DFT (PBEsol) run on trigonal Zn2BeSSe2 (P3m1) (remark: without LO-TO splitting) finished: top optical phonon = 528 cm-1
PBE+D3(BJ) run on In2SeS (P-3m1) (remark: without LO-TO splitting) finished: top optical phonon = 274 cm-1
PET-OMAD-S (machine-learned potential) run on TiSn5N8 (F-43m) (remark: without LO-TO splitting) finished: top optical phonon = 737 cm-1
SevenNet-0 (machine-learned potential) run on orthorhombic ordered In0.25Ga0.75Sb (Amm2) (remark: without LO-TO splitting) finished: top optical phonon = 177 cm-1
DFT (PBEsol) run on trigonal Zn2CdS2Se (P3m1) (remark: without LO-TO splitting) finished: top optical phonon = 333 cm-1
DFT (PBEsol) run on cubic YP (Fm-3m) (remark: without LO-TO splitting) finished: top optical phonon = 256 cm-1
MACE-MPA-0 (machine-learned potential) run on Ga2In3P5 (Imm2) (remark: without LO-TO splitting) finished: top optical phonon = 340 cm-1
PET-OMAD-S (machine-learned potential) run on tetragonal PbSnS4 (I-4) (remark: without LO-TO splitting) finished: top optical phonon = 330 cm-1
PET-OMAD-S (machine-learned potential) run on In2GaSe3 (P-3m1) (remark: without LO-TO splitting) finished: top optical phonon = 137 cm-1
DFT (PBE) run on InAlSb2 (P-4m2), -1.5% biaxial strain in the (001) plane (remark: without LO-TO splitting) finished: top optical phonon = 308 cm-1
optB88-vdW run on 1T-NiTe2 (P-3m1) (remark: without LO-TO splitting) finished: top optical phonon = 235 cm-1
optB88-vdW run on ZrTiN2 (P4/mmm) (remark: without LO-TO splitting) finished: top optical phonon = 560 cm-1
MACE-MPA-0 (machine-learned potential) run on trigonal Al8P2As3Sb3 (P3m1) (remark: without LO-TO splitting) finished: top optical phonon = 419 cm-1
MACE-MPA-0 (machine-learned potential) run on orthorhombic ordered HfS1.5Te0.5 (Ima2) (remark: without LO-TO splitting) finished: top optical phonon = 308 cm-1
optB88-vdW run on trigonal Al2NP (P3m1) (remark: without LO-TO splitting) finished: top optical phonon = 630 cm-1
MACE-MPA-0 (machine-learned potential) run on monoclinic BiNaO2 (P21/m) (remark: without LO-TO splitting) finished: top optical phonon = 512 cm-1
DFT-LDA run on zinc-blende InN (remark: without LO-TO splitting) finished: top optical phonon = 468 cm-1; vs measured: InN (F-43m): highest zone-centre phonon = 457 cm⁻¹ (film, Raman scattering)
PET-OMat-S (machine-learned potential) run on trigonal ZnCdSSe (P3m1), -2.4% uniaxial deformation along [0001] (remark: without LO-TO splitting) finished: top optical phonon = 271 cm-1
SevenNet-0 (machine-learned potential) run on rhombohedral PbSn4STe4 (R3m) (remark: without LO-TO splitting) finished: top optical phonon = 169 cm-1
MACE-MPA-0 (machine-learned potential) run on tetragonal ordered Hf0.5Ti0.5Te2 (P-4m2) (remark: without LO-TO splitting) finished: top optical phonon = 155 cm-1
DFT (PBE) run on ScInGa2O6 (R3) (remark: without LO-TO splitting) finished: top optical phonon = 626 cm-1
PET-OMat-S (machine-learned potential) run on CrB-type CaSi, at p = 2 GPa (remark: without LO-TO splitting) finished: top optical phonon = 394 cm-1; vs measured: CaSi (Cmcm): highest zone-centre phonon = 355.9 cm⁻¹ (film, micro-Raman at room temperature)
PET-MAD-S 1.6 (machine-learned potential) run on CaAuBi (F-43m) (remark: without LO-TO splitting) finished: top optical phonon = 173 cm-1
GFN1-xTB (tight binding) run on cubic InAs (F-43m), -1% (001) biaxial strain (remark: without LO-TO splitting) finished: top optical phonon = 232 cm-1; vs measured: unstrained InAs (F-43m): highest zone-centre phonon = 217 cm⁻¹ (at room temperature, by Raman scattering)
PET-OMat-S (machine-learned potential) run on rock-salt LaSe, at p = 6 GPa (remark: without LO-TO splitting) finished: top optical phonon = 201 cm-1
GFN1-xTB (tight binding) run on rhombohedral ordered Si0.1Ge0.9 (R3m) (remark: without LO-TO splitting) finished: top optical phonon = 312 cm-1
DFT-LDA run on hexagonal CuAl (P-6m2), +0.8% (0001) biaxial strain (remark: without LO-TO splitting) finished: top optical phonon = 320 cm-1
DFT (PBEsol) run on monoclinic VTaS5 (P2/m) (remark: without LO-TO splitting) finished: top optical phonon = 473 cm-1
DFT (PBEsol) run on hexagonal Ru2B3 (P63/mmc), -1% (0001) biaxial strain (remark: without LO-TO splitting) finished: top optical phonon = 736 cm-1
PET-OMat-S+D3(BJ) (machine-learned potential) run on orthorhombic Zr2N2ClBr (Pmm2), with the lattice vectors of Ti2N2ClBr (remark: without LO-TO splitting) finished: top optical phonon = 776 cm-1
vdW-DF run on hexagonal BN (P-6m2), +1.5% (0001) biaxial strain (remark: without LO-TO splitting) finished: top optical phonon = 1260 cm-1; vs measured: unstrained BN (hexagonal layered (h-BN), P63/mmc): highest zone-centre phonon = 1365 cm⁻¹ (powder, Raman spectroscopy)
EAM (force field) run on orthorhombic Pt8Ni5Fe3 (Amm2) (remark: without LO-TO splitting) finished: top optical phonon = 242 cm-1